Calculated properties

trigonal Sn2Pt3Se10 (space group P-3m1, trigonal) by PBE+D3(BJ) => theoretical band gap 0.0 eV
tetragonal MoCoSi4 (space group P4/mmm, tetragonal) by DFT (PBE) => theoretical band gap 0.0 eV
cubic LuAu2In (space group Fm-3m, cubic), -1.5% biaxial strain in the (001) plane by DFT (r2SCAN) => theoretical band gap 0.0 eV
orthorhombic ZrTiN2Br2 (space group Pmm2, orthorhombic) by PBE+D3(BJ) => theoretical band gap 1.0 eV
orthorhombic InGaB2N4 (space group Amm2, orthorhombic) by DFT (PBEsol) => theoretical band gap 1.8 eV
orthorhombic SiGe (space group Imm2, orthorhombic), +0.5% biaxial strain in the (010) plane by DFT (r2SCAN) => theoretical band gap 0.6 eV; vs expt.: Si0.5Ge0.5 (alloy, amorphous): optical gap 1.45 eV (film, hydrogenated a-Si,Ge:H, about 50 at.% Ge, glow discharge, Tauc plot)
rhombohedral Fe3Co3Si2 (space group R3m, rhombohedral), -4.5% biaxial strain in the (0001) plane, other dimensions held by DFT (PBEsol) => theoretical band gap 0.0 eV
orthorhombic MgZn3Te4 (space group Amm2, orthorhombic), +1.5% biaxial strain in the (001) plane, other dimensions held by rev-vdW-DF2 => theoretical band gap 1.0 eV; vs expt.: unstrained MgZn3Te4 (alloy, F-43m): band gap 2.4 eV (UV-vis-NIR transmittance)